Relaxed structures from a DFT study of vanadium (V, which isn't a vacancy) on C's site in Si2CN4 (Aea2)

They can include metastable forms and reference structures, such as a clean host or a free molecule. Learned potentials proposed many of the starting structures, and made any amorphous part.

A periodic cell (C11N48Si24V, charge -4, net moment 1 μB), relaxed in HSE06 with forces of up to 0.20 eV/Å left:
84
Lattice="10.9346 0 0 5.4673 -6.963 -7.2743 5.4673 6.963 -7.2743" pbc="T T T"
V 12.134 -0.04 -14.287
C 16.425 -0.035 -14.328
C 13.371 0.022 -12.521
N 19.314 -1.182 -11.876
N 13.805 -1.075 -11.902
C 19.159 0.008 -11.896
N 13.568 1.191 -11.907
N 18.985 1.197 -11.848
Si 7.658 -4.239 -9.653
Si 13.144 -4.147 -9.721
Si 10.403 -2.849 -9.716
Si 15.84 -2.791 -9.718
Si 11.434 2.817 -9.725
Si 16.932 2.823 -9.703
Si 14.188 4.109 -9.703
Si 8.686 4.322 -9.632
N 10.825 -1.214 -9.51
C 10.967 -0.023 -9.519
C 16.366 0.014 -9.487
N 11.093 1.168 -9.455
N 16.666 1.17 -9.489
N 16.095 -1.147 -9.409
N 17.091 -3.655 -8.964
N 8.897 -3.16 -8.968
N 7.485 3.203 -8.956
N 10.218 3.751 -8.952
N 11.631 -3.802 -8.943
N 14.342 -3.198 -8.938
N 12.934 3.196 -8.94
N 15.658 3.675 -8.94
Si 11.476 -4.177 -7.267
Si 5.977 -4.075 -7.277
Si 8.753 -2.806 -7.296
Si 14.179 -2.809 -7.273
Si 7.658 2.819 -7.291
Si 13.107 2.835 -7.268
Si 10.354 4.126 -7.29
Si 15.931 4.068 -7.251
N 13.644 -1.2 -7.088
N 8.599 -1.136 -7.067
C 8.377 0.038 -7.122
C 13.57 -0.004 -7.091
N 8.204 1.218 -7.133
N 11.157 -5.814 -7.022
N 5.61 -5.629 -6.973
N 13.478 1.191 -7.046
N 5.693 5.497 -6.986
N 10.828 5.739 -7.033
N 12.983 -3.798 -6.509
N 7.476 -3.583 -6.518
N 10.254 -3.223 -6.523
N 15.692 -3.019 -6.525
N 6.105 2.877 -6.533
N 11.59 3.172 -6.516
N 8.858 3.78 -6.526
N 14.348 3.753 -6.52
Si 7.659 -4.214 -4.9
Si 8.662 4.315 -4.867
Si 13.153 -4.119 -4.819
Si 4.911 -2.794 -4.832
Si 10.373 -2.832 -4.849
Si 6.011 2.768 -4.831
Si 11.434 2.849 -4.825
Si 14.188 4.121 -4.849
N 5.337 -1.178 -4.555
N 10.776 -1.187 -4.641
C 10.918 0.006 -4.632
N 11.044 1.198 -4.601
C 5.493 0.002 -4.469
N 5.691 1.177 -4.338
N 6.134 -3.766 -4.108
N 11.615 -3.773 -4.105
N 8.859 -3.154 -4.109
N 3.393 -3.12 -4.068
N 7.509 3.208 -4.103
N 12.954 3.186 -4.086
N 4.77 3.746 -4.113
N 10.204 3.822 -4.117
C 8.232 -0.012 -2.195
N 8.059 1.176 -2.212
N 8.388 -1.2 -2.149
N 2.579 1.165 -2.144
N 2.983 -1.083 -2.031
C 2.408 0.005 -1.521

A periodic cell (C11N48Si24V, charge -5), relaxed in HSE06 with forces of up to 0.35 eV/Å left:
84
Lattice="10.9346 0 0 5.4673 -6.963 -7.2743 5.4673 6.963 -7.2743" pbc="T T T"
V 12.137 -0.073 -14.36
C 16.438 -0.056 -14.314
C 13.255 -0.009 -12.523
N 13.734 -1.103 -11.995
C 19.102 -0.003 -11.872
N 13.432 1.145 -11.927
N 18.95 1.191 -11.859
N 19.242 -1.198 -11.825
Si 13.265 -4.281 -9.782
Si 14.21 4.254 -9.761
Si 7.649 -4.24 -9.659
Si 10.449 -2.894 -9.699
Si 15.819 -2.778 -9.722
Si 11.463 2.831 -9.703
Si 16.905 2.847 -9.714
N 16.684 1.173 -9.556
Si 8.687 4.276 -9.632
N 10.848 -1.235 -9.479
C 11.016 -0.042 -9.491
C 16.358 0.024 -9.492
N 16.065 -1.128 -9.361
N 11.17 1.151 -9.444
N 11.675 -3.894 -8.969
N 17.091 -3.64 -8.96
N 8.92 -3.204 -8.964
N 14.327 -3.173 -8.937
N 7.469 3.203 -8.947
N 12.931 3.313 -8.93
N 10.204 3.721 -8.934
N 15.641 3.668 -8.921
Si 11.474 -4.181 -7.275
Si 5.977 -4.084 -7.294
Si 8.761 -2.832 -7.293
Si 14.17 -2.808 -7.28
Si 7.638 2.809 -7.285
Si 13.095 2.858 -7.275
Si 10.377 4.078 -7.259
Si 15.886 4.086 -7.261
N 8.494 -1.165 -7.129
C 8.297 0.011 -7.129
C 13.619 0.015 -7.098
N 8.108 1.192 -7.107
N 13.541 1.211 -7.142
N 11.142 -5.829 -6.982
N 5.649 -5.682 -7.04
N 13.71 -1.181 -7.027
N 5.669 5.55 -7.014
N 10.819 5.718 -7.035
N 12.979 -3.798 -6.509
N 7.479 -3.641 -6.524
N 10.268 -3.187 -6.524
N 15.683 -3.086 -6.516
N 6.089 2.954 -6.531
N 11.57 3.09 -6.482
N 8.852 3.763 -6.535
N 14.324 3.786 -6.495
Si 7.642 -4.222 -4.883
Si 8.655 4.286 -4.872
Si 13.117 -4.107 -4.818
Si 4.903 -2.808 -4.829
Si 10.339 -2.712 -4.812
Si 11.321 2.678 -4.754
Si 5.991 2.796 -4.829
Si 14.128 4.096 -4.812
N 5.314 -1.182 -4.593
N 10.583 -1.114 -4.507
C 5.48 -0.001 -4.517
N 5.662 1.179 -4.416
N 10.804 1.179 -4.361
N 6.114 -3.779 -4.1
N 11.606 -3.718 -4.102
N 8.855 -3.275 -4.117
N 3.39 -3.142 -4.061
N 12.913 3.115 -4.083
N 7.464 3.259 -4.117
N 4.738 3.749 -4.102
N 10.207 3.909 -4.132
C 10.241 0.047 -4.013
C 9.013 0.063 -2.904
N 8.511 1.227 -2.6
N 8.586 -1.069 -2.4
N 2.993 -1.097 -2.078
N 2.577 1.167 -2.064
C 2.37 -0.041 -1.603

A periodic cell (C11N48Si24V, charge -1, net moment 2 μB), relaxed in HSE06 with forces of up to 0.11 eV/Å left:
84
Lattice="10.9346 0 0 5.4673 -6.963 -7.2743 5.4673 6.963 -7.2743" pbc="T T T"
C 16.43 -0.054 -14.321
V 11.577 0.045 -13.384
C 13.422 -0.143 -12.205
N 12.994 1.046 -12.053
C 19.117 -0.081 -11.859
N 19.276 -1.269 -11.842
N 14.11 -1.095 -11.8
N 18.945 1.108 -11.806
Si 13.181 -4.171 -9.708
Si 7.69 -4.145 -9.682
Si 10.445 -2.867 -9.712
Si 15.885 -2.814 -9.699
Si 11.437 2.811 -9.701
Si 16.914 2.82 -9.662
Si 8.71 4.131 -9.683
Si 14.187 4.085 -9.683
N 10.851 -1.223 -9.547
N 16.181 -1.169 -9.46
C 10.944 -0.026 -9.536
C 16.36 0.013 -9.455
N 11.036 1.171 -9.495
N 16.531 1.198 -9.392
N 11.666 -3.818 -8.937
N 17.151 -3.679 -8.949
N 8.939 -3.198 -8.942
N 14.388 -3.221 -8.931
N 12.951 3.134 -8.934
N 7.498 3.172 -8.926
N 10.223 3.761 -8.93
N 15.703 3.791 -8.911
Si 11.487 -4.2 -7.268
Si 5.989 -4.089 -7.28
Si 14.189 -2.866 -7.259
Si 8.774 -2.828 -7.268
Si 13.105 2.745 -7.266
Si 7.691 2.782 -7.259
Si 10.4 4.106 -7.255
Si 15.886 4.071 -7.19
N 5.541 -5.655 -7.084
C 13.552 -0.087 -7.062
C 8.356 0.008 -7.073
N 13.433 1.104 -7.056
N 8.262 1.202 -7.06
N 11.06 -5.821 -7.033
N 13.646 -1.281 -7.02
N 8.48 -1.182 -7.04
N 10.868 5.715 -7.015
N 5.401 5.537 -6.583
N 13.005 -3.888 -6.507
N 7.519 -3.707 -6.513
N 10.278 -3.228 -6.51
N 15.723 -3.06 -6.521
N 6.144 2.938 -6.538
N 11.591 3.1 -6.508
N 14.335 3.656 -6.508
N 8.87 3.814 -6.514
Si 7.596 -4.198 -4.87
Si 14.212 4.069 -4.853
Si 13.143 -4.222 -4.822
Si 10.386 -2.904 -4.824
Si 4.896 -2.79 -4.837
Si 11.466 2.747 -4.824
Si 6.048 2.764 -4.836
Si 8.771 4.195 -4.837
C 10.891 -0.073 -4.578
N 11.111 1.106 -4.563
N 10.663 -1.252 -4.548
N 5.126 -1.147 -4.521
C 5.486 -0.006 -4.499
N 5.843 1.135 -4.412
N 11.633 -3.824 -4.076
N 6.141 -3.707 -4.076
N 8.897 -3.366 -4.067
N 3.406 -3.231 -4.077
N 12.989 3.109 -4.095
N 7.529 3.253 -4.087
N 4.78 3.673 -4.09
N 10.262 3.733 -4.089
N 8.281 -1.243 -2.281
C 8.203 -0.043 -2.271
N 2.875 -1.197 -2.181
C 2.719 -0.007 -2.174
N 8.098 1.152 -2.248
N 2.575 1.182 -2.123

A periodic cell (C11N48Si24V, charge +2, net moment 1 μB), relaxed in DD-RSH-CAM:
84
Lattice="10.9346 0 0 5.4673 -6.963 -7.2743 5.4673 6.963 -7.2743" pbc="T T T"
C 16.385 0.03 -14.333
N 19.68 -0.986 -12.586
C 19.247 0.103 -12.155
N 13.836 -1.145 -11.89
C 13.698 0.039 -11.853
N 18.902 1.189 -11.9
N 13.559 1.225 -11.773
Si 7.693 -4.101 -9.708
Si 13.118 -4.091 -9.675
Si 10.399 -2.765 -9.678
Si 15.879 -2.841 -9.676
Si 16.992 2.743 -9.719
Si 11.451 2.865 -9.676
Si 8.714 4.181 -9.664
N 16.76 1.093 -9.561
Si 14.252 4.163 -9.611
N 10.661 -1.111 -9.495
C 16.464 -0.059 -9.503
C 10.917 0.056 -9.475
N 16.184 -1.211 -9.411
N 11.16 1.221 -9.427
N 17.114 -3.79 -8.925
N 11.635 -3.706 -8.912
N 14.389 -3.264 -8.901
N 8.914 -3.198 -8.913
N 7.516 3.185 -8.91
N 12.947 3.31 -8.915
N 15.71 3.569 -8.927
N 10.225 3.808 -8.921
Si 5.967 -4.155 -7.259
Si 14.197 -2.811 -7.254
Si 7.765 2.725 -7.261
Si 13.093 2.789 -7.283
Si 15.933 3.74 -7.267
Si 10.393 4.183 -7.254
Si 11.441 -4.114 -7.245
Si 8.703 -2.862 -7.241
N 13.398 1.149 -7.153
N 11.15 -5.763 -7.063
N 16.163 -5.804 -7.106
N 13.836 -1.188 -7.058
C 8.26 -0.067 -7.063
C 13.619 -0.019 -7.121
N 8.242 1.124 -7.109
N 5.378 5.474 -7.118
V 15.154 6.69 -7.121
N 8.281 -1.255 -6.973
N 10.725 5.82 -7.014
N 7.487 -3.867 -6.491
N 12.968 -3.764 -6.502
N 10.213 -3.189 -6.466
N 15.693 -3.203 -6.489
N 6.23 2.936 -6.469
N 11.641 3.253 -6.5
N 14.415 3.612 -6.516
N 8.897 3.772 -6.493
Si 14.271 4.181 -4.909
Si 7.677 -4.125 -4.785
Si 13.113 -4.053 -4.832
Si 4.933 -2.806 -4.823
Si 10.39 -2.731 -4.815
Si 6.022 2.757 -4.768
Si 11.489 2.895 -4.832
Si 8.732 4.179 -4.832
N 5.274 -1.173 -4.605
N 10.754 -1.096 -4.607
C 11.012 0.072 -4.621
N 11.273 1.235 -4.585
C 5.46 -0.003 -4.522
N 5.648 1.17 -4.382
N 6.156 -3.751 -4.07
N 11.622 -3.717 -4.077
N 3.428 -3.187 -4.062
N 7.519 3.212 -4.057
N 12.979 3.417 -4.075
N 4.802 3.816 -4.096
N 10.23 3.781 -4.071
N 8.866 -3.056 -4.034
C 2.722 0.032 -2.278
N 2.571 1.214 -2.336
N 2.865 -1.151 -2.186
N 7.95 1.141 -2.229
C 8.322 0.049 -2.043
N 8.792 -1.052 -1.671

A periodic cell (C11N48Si24V, charge +1), relaxed in DD-RSH-CAM with forces of up to 0.14 eV/Å left:
84
Lattice="10.9346 0 0 5.4673 -6.963 -7.2743 5.4673 6.963 -7.2743" pbc="T T T"
C 16.374 0.03 -14.331
N 19.733 -0.962 -12.604
C 19.283 0.122 -12.189
N 13.852 -1.145 -11.88
N 18.899 1.188 -11.898
C 13.7 0.038 -11.842
N 13.56 1.224 -11.749
Si 7.682 -4.105 -9.711
Si 13.112 -4.101 -9.672
Si 15.876 -2.86 -9.667
Si 10.386 -2.769 -9.673
Si 16.977 2.743 -9.708
Si 11.455 2.871 -9.671
Si 8.708 4.175 -9.666
N 16.752 1.085 -9.565
Si 14.266 4.173 -9.603
N 10.652 -1.11 -9.482
C 16.466 -0.069 -9.505
C 10.914 0.056 -9.469
N 16.196 -1.225 -9.415
N 11.162 1.221 -9.425
N 17.101 -3.821 -8.926
N 11.623 -3.712 -8.91
N 14.375 -3.257 -8.902
N 8.898 -3.197 -8.908
N 7.514 3.176 -8.913
N 12.949 3.323 -8.913
N 15.71 3.573 -8.922
N 10.221 3.806 -8.917
Si 5.906 -4.255 -7.256
Si 7.739 2.731 -7.254
Si 13.115 2.805 -7.281
Si 15.961 3.876 -7.265
Si 11.429 -4.111 -7.24
Si 8.666 -2.878 -7.234
Si 14.201 -2.814 -7.249
N 13.403 1.156 -7.167
Si 10.387 4.176 -7.25
N 11.128 -5.761 -7.063
N 16.06 -5.818 -7.135
N 13.83 -1.184 -7.061
C 8.231 -0.072 -7.054
C 13.621 -0.013 -7.129
N 8.216 1.12 -7.1
N 5.565 5.505 -7.12
V 15.339 6.61 -7.125
N 8.253 -1.262 -6.966
N 10.716 5.818 -7.01
N 7.458 -3.89 -6.494
N 12.95 -3.745 -6.496
N 10.191 -3.194 -6.464
N 15.7 -3.179 -6.49
N 6.207 2.943 -6.477
N 11.646 3.255 -6.503
N 14.42 3.633 -6.522
N 8.895 3.76 -6.487
Si 14.278 4.199 -4.924
Si 7.665 -4.129 -4.792
Si 13.108 -4.063 -4.83
Si 4.932 -2.804 -4.83
Si 10.382 -2.738 -4.815
Si 6.011 2.769 -4.783
Si 11.494 2.898 -4.835
Si 8.726 4.173 -4.828
N 5.269 -1.168 -4.584
N 10.754 -1.097 -4.624
C 11.018 0.069 -4.63
N 11.286 1.232 -4.594
C 5.453 0.003 -4.516
N 5.64 1.177 -4.386
N 6.15 -3.75 -4.065
N 11.613 -3.723 -4.074
N 3.423 -3.189 -4.065
N 7.509 3.212 -4.055
N 12.979 3.431 -4.08
N 4.794 3.817 -4.088
N 10.227 3.772 -4.07
N 8.858 -3.053 -4.033
N 2.596 1.214 -2.371
C 2.73 0.03 -2.294
N 2.872 -1.152 -2.198
N 7.939 1.135 -2.232
C 8.348 0.061 -2.012
N 8.834 -1.035 -1.653

A periodic cell (C11N48Si24V, net moment 1 μB), relaxed in DD-RSH-CAM with forces of up to 0.16 eV/Å left:
84
Lattice="10.9346 0 0 5.4673 -6.963 -7.2743 5.4673 6.963 -7.2743" pbc="T T T"
C 16.391 0.018 -14.348
V 10.608 -0.174 -13.314
N 19.807 -1.012 -12.206
C 19.23 0.061 -12.019
N 13.876 -1.16 -11.875
C 13.689 0.019 -11.891
N 18.802 1.145 -11.874
N 13.47 1.191 -11.86
Si 13.169 -4.166 -9.69
Si 7.691 -4.111 -9.7
Si 10.439 -2.828 -9.703
Si 15.896 -2.848 -9.682
Si 11.443 2.85 -9.711
Si 16.941 2.786 -9.716
Si 14.206 4.123 -9.69
Si 8.707 4.16 -9.699
N 16.681 1.128 -9.563
N 10.773 -1.17 -9.548
N 16.25 -1.211 -9.469
C 10.93 0.014 -9.539
C 16.458 -0.04 -9.53
N 11.076 1.197 -9.535
N 11.664 -3.759 -8.935
N 17.121 -3.788 -8.922
N 8.935 -3.19 -8.941
N 14.389 -3.217 -8.934
N 7.495 3.2 -8.939
N 12.941 3.212 -8.948
N 15.671 3.621 -8.949
N 10.214 3.783 -8.939
Si 11.475 -4.134 -7.269
Si 8.752 -2.817 -7.271
Si 14.203 -2.796 -7.279
Si 7.711 2.779 -7.28
Si 13.109 2.804 -7.29
Si 15.923 3.962 -7.284
Si 10.392 4.166 -7.273
Si 5.978 -4.123 -7.219
N 8.395 -1.187 -7.056
N 13.706 -1.198 -7.093
C 8.312 -0.001 -7.11
C 13.565 -0.018 -7.119
N 8.246 1.187 -7.129
N 13.402 1.16 -7.11
N 11.098 -5.766 -7.048
N 5.501 5.507 -7.013
N 10.755 5.802 -7.049
N 5.493 -5.618 -6.681
N 12.995 -3.787 -6.518
N 7.525 -3.74 -6.515
N 10.262 -3.173 -6.512
N 15.724 -3.028 -6.535
N 6.18 2.952 -6.522
N 11.628 3.229 -6.516
N 14.384 3.661 -6.527
N 8.888 3.792 -6.513
Si 7.665 -4.124 -4.855
Si 14.287 4.147 -4.901
Si 13.108 -4.106 -4.85
Si 4.921 -2.789 -4.85
Si 10.394 -2.769 -4.845
Si 6.048 2.749 -4.83
Si 11.499 2.866 -4.845
Si 8.744 4.156 -4.84
N 10.717 -1.118 -4.636
C 10.992 0.043 -4.637
N 11.274 1.204 -4.604
N 5.178 -1.162 -4.508
C 5.46 -0.009 -4.505
N 5.736 1.147 -4.438
N 6.162 -3.723 -4.096
N 11.627 -3.721 -4.094
N 3.432 -3.242 -4.086
N 8.896 -3.179 -4.095
N 7.532 3.2 -4.081
N 12.985 3.37 -4.081
N 4.818 3.74 -4.102
N 10.245 3.762 -4.084
N 2.877 -1.163 -2.251
C 2.734 0.022 -2.294
N 2.61 1.208 -2.323
N 8.453 -1.191 -2.155
C 8.25 -0.017 -2.197
N 8.038 1.157 -2.197

A periodic cell (C11N48Si24V, charge -1), relaxed in DD-RSH-CAM with forces of up to 0.16 eV/Å left:
84
Lattice="10.9346 0 0 5.4673 -6.963 -7.2743 5.4673 6.963 -7.2743" pbc="T T T"
C 16.433 -0.06 -14.336
V 11.455 0.117 -13.248
C 13.264 -0.193 -12.393
N 14.04 -1.078 -11.95
N 12.895 1.012 -12.027
C 19.125 -0.065 -11.875
N 19.006 1.127 -11.875
N 19.268 -1.247 -11.826
Si 13.177 -4.171 -9.7
Si 7.686 -4.145 -9.682
Si 10.436 -2.87 -9.686
Si 15.881 -2.8 -9.698
Si 11.446 2.8 -9.673
Si 8.718 4.139 -9.671
Si 14.191 4.083 -9.665
Si 16.912 2.832 -9.639
N 10.811 -1.217 -9.536
N 16.164 -1.152 -9.456
C 10.938 -0.031 -9.512
C 16.352 0.022 -9.466
N 11.053 1.157 -9.475
N 16.546 1.198 -9.419
N 11.671 -3.803 -8.917
N 17.153 -3.661 -8.938
N 8.939 -3.226 -8.912
N 14.397 -3.239 -8.918
N 12.954 3.146 -8.903
N 7.495 3.194 -8.915
N 10.221 3.74 -8.918
N 15.702 3.8 -8.871
Si 11.488 -4.204 -7.253
Si 6.06 -4.112 -7.285
Si 14.212 -2.883 -7.25
Si 7.678 2.784 -7.255
N 5.877 -5.757 -7.198
Si 8.783 -2.831 -7.243
Si 13.112 2.742 -7.241
Si 10.403 4.095 -7.249
N 8.534 -1.176 -7.063
C 13.626 -0.082 -7.062
C 8.316 -0.007 -7.092
N 13.428 1.092 -7.061
N 8.117 1.164 -7.087
Si 15.878 4.128 -7.147
N 11.113 -5.838 -7.041
N 13.811 -1.258 -7.021
N 10.83 5.721 -7.049
N 12.991 -3.843 -6.489
N 7.526 -3.677 -6.466
N 10.273 -3.255 -6.485
N 15.717 -3.222 -6.495
N 6.16 3.036 -6.509
N 11.604 3.117 -6.489
N 8.894 3.746 -6.51
N 14.338 3.654 -6.48
N 5.298 5.603 -6.474
Si 8.742 4.22 -4.857
Si 7.594 -4.245 -4.837
Si 13.145 -4.195 -4.811
Si 10.385 -2.902 -4.808
Si 4.917 -2.819 -4.832
Si 6.037 2.78 -4.822
Si 11.445 2.763 -4.812
Si 14.201 4.079 -4.833
N 5.188 -1.167 -4.635
N 10.65 -1.238 -4.576
C 10.877 -0.064 -4.597
C 5.493 -0.016 -4.59
N 11.098 1.11 -4.583
N 5.8 1.131 -4.501
N 11.643 -3.802 -4.05
N 3.423 -3.226 -4.064
N 12.965 3.143 -4.08
N 7.517 3.255 -4.07
N 4.761 3.669 -4.058
N 10.236 3.75 -4.081
N 6.141 -3.725 -4.046
N 8.906 -3.393 -4.04
N 8.315 -1.234 -2.288
C 8.197 -0.045 -2.277
N 2.919 -1.182 -2.189
C 2.736 -0.002 -2.207
N 8.058 1.141 -2.25
N 2.572 1.176 -2.201

A periodic cell (C11N48Si24V, charge -1), relaxed in DD-RSH-CAM with forces of up to 0.18 eV/Å left:
84
Lattice="10.9346 0 0 5.4673 -6.963 -7.2743 5.4673 6.963 -7.2743" pbc="T T T"
C 16.428 -0.047 -14.34
V 11.547 0.053 -13.418
C 13.371 -0.198 -12.228
N 13.015 1.021 -12.15
N 19.292 -1.248 -11.862
C 19.123 -0.068 -11.89
N 18.951 1.114 -11.859
N 14.073 -1.124 -11.794
Si 13.174 -4.182 -9.686
Si 7.68 -4.148 -9.67
Si 10.438 -2.866 -9.692
Si 15.877 -2.819 -9.69
Si 11.441 2.803 -9.684
Si 16.924 2.804 -9.658
Si 8.711 4.131 -9.669
Si 14.197 4.08 -9.673
N 10.803 -1.215 -9.531
N 16.157 -1.17 -9.474
C 10.946 -0.031 -9.525
C 16.374 -0.003 -9.48
N 11.087 1.154 -9.498
N 16.591 1.168 -9.438
N 11.668 -3.801 -8.917
N 17.154 -3.656 -8.933
N 8.943 -3.232 -8.922
N 14.391 -3.241 -8.913
N 7.492 3.187 -8.911
N 12.941 3.167 -8.914
N 10.214 3.734 -8.914
N 15.694 3.732 -8.892
Si 11.495 -4.195 -7.252
Si 5.996 -4.041 -7.264
Si 8.784 -2.831 -7.256
Si 14.193 -2.844 -7.252
Si 7.68 2.778 -7.251
Si 13.102 2.764 -7.251
Si 10.388 4.11 -7.247
Si 15.889 4.062 -7.184
N 5.573 -5.605 -7.068
N 8.549 -1.173 -7.077
N 13.716 -1.239 -7.057
C 13.56 -0.06 -7.085
C 8.346 -0.002 -7.099
N 13.38 1.115 -7.075
N 8.171 1.173 -7.085
N 10.787 5.739 -7.05
N 11.135 -5.831 -7.044
N 5.385 5.557 -6.66
N 12.997 -3.833 -6.487
N 7.513 -3.665 -6.491
N 10.27 -3.258 -6.488
N 15.711 -3.06 -6.494
N 6.154 2.966 -6.506
N 11.601 3.15 -6.488
N 14.347 3.641 -6.483
N 8.877 3.772 -6.496
Si 7.609 -4.213 -4.869
Si 13.145 -4.208 -4.816
Si 10.391 -2.898 -4.815
Si 4.912 -2.802 -4.813
Si 6.028 2.763 -4.816
Si 11.465 2.758 -4.816
Si 14.209 4.08 -4.839
Si 8.753 4.17 -4.824
N 10.673 -1.238 -4.588
C 10.902 -0.067 -4.615
N 11.127 1.105 -4.609
N 5.196 -1.172 -4.497
C 5.479 -0.017 -4.499
N 5.76 1.138 -4.44
N 11.644 -3.804 -4.061
N 6.147 -3.744 -4.063
N 8.905 -3.372 -4.054
N 3.418 -3.239 -4.059
N 12.979 3.14 -4.073
N 7.514 3.224 -4.065
N 4.772 3.687 -4.069
N 10.246 3.712 -4.069
N 8.355 -1.234 -2.275
C 8.214 -0.048 -2.26
N 2.91 -1.189 -2.181
C 2.716 -0.011 -2.192
N 8.049 1.133 -2.233
N 2.532 1.166 -2.165

A periodic cell (C11N48Si24V, charge -2, net moment 1 μB), relaxed in DD-RSH-CAM with forces of up to 0.15 eV/Å left:
84
Lattice="10.9346 0 0 5.4673 -6.963 -7.2743 5.4673 6.963 -7.2743" pbc="T T T"
C 16.37 0.013 -14.361
V 10.288 -0.062 -13.385
C 19.503 0.217 -12.379
N 19.802 -1.055 -12.101
N 13.884 -1.129 -11.861
C 13.694 0.051 -11.892
N 13.516 1.229 -11.861
N 18.673 1.018 -11.809
Si 13.158 -4.158 -9.681
Si 7.678 -4.118 -9.686
Si 15.891 -2.852 -9.656
Si 10.424 -2.838 -9.7
Si 11.425 2.836 -9.706
Si 16.909 2.77 -9.697
Si 8.679 4.128 -9.709
Si 14.183 4.111 -9.679
N 11.072 1.179 -9.567
N 10.797 -1.191 -9.488
C 10.927 -0.006 -9.545
C 16.435 -0.044 -9.47
N 16.254 -1.222 -9.444
N 16.598 1.131 -9.428
N 11.655 -3.769 -8.923
N 17.112 -3.794 -8.895
N 8.927 -3.2 -8.917
N 14.377 -3.219 -8.915
N 7.464 3.202 -8.921
N 12.916 3.199 -8.926
N 15.636 3.616 -8.941
N 10.186 3.754 -8.927
Si 11.477 -4.143 -7.253
Si 8.776 -2.779 -7.26
Si 7.661 2.831 -7.256
Si 13.087 2.797 -7.257
Si 15.847 4.044 -7.27
Si 10.372 4.157 -7.266
Si 5.992 -4.111 -7.173
Si 14.18 -2.825 -7.248
N 11.034 -5.768 -7.075
N 13.672 -1.219 -7.085
N 8.501 -1.124 -7.096
C 13.505 -0.042 -7.113
C 8.323 0.051 -7.097
N 13.308 1.13 -7.109
N 8.169 1.23 -7.056
N 16.235 5.604 -7.12
N 10.757 5.792 -7.076
N 5.64 -5.577 -6.567
N 12.985 -3.821 -6.503
N 7.53 -3.634 -6.488
N 10.272 -3.169 -6.494
N 15.713 -3.002 -6.522
N 6.145 3.041 -6.504
N 11.591 3.215 -6.496
N 14.346 3.618 -6.483
N 8.866 3.821 -6.496
Si 7.651 -4.098 -4.853
Si 14.265 4.238 -4.867
Si 13.112 -4.298 -4.829
Si 4.876 -2.801 -4.83
Si 10.414 -2.802 -4.816
Si 6.021 2.773 -4.826
Si 11.486 2.867 -4.816
Si 8.727 4.184 -4.82
N 10.753 -1.144 -4.606
C 10.971 0.03 -4.613
N 11.191 1.204 -4.589
N 5.09 -1.15 -4.482
C 5.448 -0.015 -4.526
N 5.809 1.121 -4.515
N 11.618 -3.769 -4.075
N 6.161 -3.682 -4.073
N 3.402 -3.283 -4.08
N 8.89 -3.166 -4.085
N 7.514 3.222 -4.068
N 12.968 3.326 -4.062
N 4.783 3.68 -4.063
N 10.225 3.765 -4.063
C 2.723 0.003 -2.271
N 2.595 1.19 -2.286
N 2.877 -1.181 -2.246
N 8.361 -1.202 -2.19
C 8.211 -0.022 -2.216
N 8.043 1.161 -2.217

A periodic cell (C11N48Si24V, charge -3), relaxed in DD-RSH-CAM:
84
Lattice="10.9346 0 0 5.4673 -6.963 -7.2743 5.4673 6.963 -7.2743" pbc="T T T"
V 12.169 -0.078 -14.345
C 16.424 -0.022 -14.336
C 13.304 -0.005 -12.513
N 13.763 -1.113 -11.988
N 19.337 -1.173 -11.894
C 19.154 0.006 -11.913
N 13.495 1.161 -11.946
N 18.958 1.184 -11.88
Si 7.66 -4.229 -9.651
Si 13.147 -4.152 -9.7
Si 10.406 -2.841 -9.694
Si 15.844 -2.794 -9.706
Si 11.437 2.82 -9.698
Si 16.934 2.816 -9.688
Si 14.193 4.11 -9.69
Si 8.684 4.287 -9.624
N 10.776 -1.194 -9.504
C 10.95 -0.014 -9.51
C 16.362 0.012 -9.509
N 11.107 1.167 -9.456
N 16.653 1.164 -9.504
N 16.094 -1.143 -9.449
N 11.644 -3.778 -8.922
N 17.101 -3.653 -8.943
N 8.911 -3.203 -8.94
N 14.357 -3.215 -8.919
N 7.485 3.194 -8.931
N 12.937 3.21 -8.921
N 15.666 3.678 -8.924
N 10.216 3.755 -8.929
Si 11.477 -4.166 -7.254
Si 5.999 -4.073 -7.271
Si 8.754 -2.817 -7.278
Si 14.189 -2.814 -7.259
Si 7.667 2.799 -7.274
Si 13.126 2.836 -7.256
Si 10.374 4.131 -7.27
Si 15.934 4.082 -7.25
N 8.559 -1.152 -7.084
N 13.754 -1.179 -7.081
C 8.327 0.012 -7.116
C 13.617 0.004 -7.086
N 8.124 1.18 -7.111
N 13.47 1.186 -7.052
N 5.679 5.559 -7.052
N 11.167 -5.81 -7.041
N 5.73 -5.678 -7.044
N 10.779 5.766 -7.04
N 12.973 -3.768 -6.489
N 7.484 -3.61 -6.497
N 10.246 -3.231 -6.501
N 15.685 -3.111 -6.494
N 6.136 2.974 -6.503
N 11.62 3.203 -6.497
N 8.884 3.741 -6.516
N 14.372 3.753 -6.503
Si 7.656 -4.215 -4.874
Si 8.664 4.275 -4.867
Si 13.149 -4.124 -4.809
Si 4.914 -2.807 -4.814
Si 10.38 -2.829 -4.832
Si 6.011 2.776 -4.814
Si 11.438 2.846 -4.819
Si 14.194 4.127 -4.833
N 5.29 -1.173 -4.604
N 10.733 -1.173 -4.648
C 10.912 0.008 -4.645
N 11.075 1.189 -4.625
C 5.478 -0.004 -4.531
N 5.695 1.163 -4.427
N 6.147 -3.754 -4.079
N 11.627 -3.755 -4.081
N 8.879 -3.202 -4.085
N 7.504 3.207 -4.078
N 12.952 3.2 -4.07
N 4.768 3.74 -4.086
N 10.2 3.804 -4.099
N 3.406 -3.152 -4.047
N 8.412 -1.193 -2.179
C 8.226 -0.015 -2.209
N 2.545 1.155 -2.161
N 8.028 1.161 -2.214
N 2.949 -1.107 -2.043
C 2.368 -0.014 -1.614
